Calculated properties

| formula | symmetry | case | theory | remark | result | observed |
|---|---|---|---|---|---|---|
| rhombohedral double perovskite Ba2BiTaO6 | - | +1% [0001] uniaxial strain | GGA-PBEsol | - | lattice constant a 6.070 Å; lattice constant c 14.79 Å; density 8.025 g/cm³; mean distance to the nearest neighbour 2.174 Å; shortest distance from O to its first shell of neighbours 1.997 Å; longest distance from O to its first shell of neighbours 1.997 Å | - |
| InBPAs | P3m1 | (10-10) in-plane biaxial strain of +0.8% | PET-OMAD-S (machine-learned potential) | - | volume 19.3 Å³/atom | - |
| PtAl | P4/mmm | - | PW91 | - | density of states within about 0.4 eV of the Fermi level 0.336 states/eV per atom | - |
| Pd5Cu2 | C2/m | - | GGA-PBE | - | density of states within about 0.2 eV of the Fermi level 1.255 states/eV per atom | - |
| Gd2Au2Sn | P4/mbm | - | PBE+U | - | volume 24.6 Å³/atom | - |
| LiLuO2 | I4_1/amd | - | GGA-PBEsol | - | lowest optical phonon at the zone centre (negative if imaginary) 126.1 cm⁻¹; mean electronic relative permittivity 3.774; long-wavelength refractive index (mean over directions) 1.943; birefringence (extraordinary less ordinary index) 0.021 | - |
| boron monophosphide | P-6m2 | under biaxial strain of +2% in the (0001) plane, other dimensions fixed | GFN1-xTB (tight binding) | - | hole mass (harmonic mean over directions) 0.331 m_e; energy relative to the unstrained cell 21.00 meV/atom; mean in-plane stress, positive in tension 10.01 GPa | - |
| Pb3HfNb2O9 | Cmmm | +2% [010] uniaxial strain | GGA-PBE | - | longest distance from Nb to its first shell of neighbours 2.065 Å; mean transverse strain -0.704 % | - |
| BiSb3Se3Te3 | R3m | +2.4% biaxial strain in the (001) plane | HSE | doubtful: the step to a band edge, which was taken from another method's bands, may not hold here | calculated band gap 0.17 eV | - |
| Rb2SnCl6 | Fm-3m | - | r²SCAN | doubtful: it includes the strain energy of another functional's geometry | formation energy -1.72 eV/atom | formation enthalpy = -1.761 eV/atom (powder, 298 K, solution calorimetry) |
| Ti | Fm-3m | - | revPBE | - | elastic constant C44 58.20 GPa; Poisson's ratio (Hill average) 0.336; longitudinal speed of sound in a polycrystal 5.833 km/s; transverse speed of sound in a polycrystal 2.899 km/s; elastic Debye temperature 371.6 K | Ti (P63/mmc): Poisson's ratio = 0.321 (isotropic), longitudinal speed of sound = 6070 m/s (298 K), transverse speed of sound = 3.12 km/s, Debye temperature = 430 K (approximate) |
| ordered W0.25Mo0.75S1.5Se0.5 | Pm | +1% strain along [010], no Poisson relaxation | PBE0@PBE | - | calculated smallest direct gap 2.579 eV | - |
| Zr2Si4C5 | R-3m | - | rVV10 | - | density of states within about 0.4 eV of the Fermi level 0.214 states/eV per atom | - |
| B1 zirconium monocarbide | - | - | GGA-PBEsol | - | volume 12.7 Å³/atom | volume = 12.98 Å³/atom (298 K, diffraction) |
| Hf2CGe | Imm2 | - | MACE-MPA-0 (machine-learned potential) | without LO-TO splitting | highest zone-center phonon 349 cm-1 | - |
| ordered Cd0.2Hg0.2Zn0.6S | R3m | (0001) in-plane biaxial strain of +1.6% | GGA-PBEsol | - | volume 21.9 Å³/atom | - |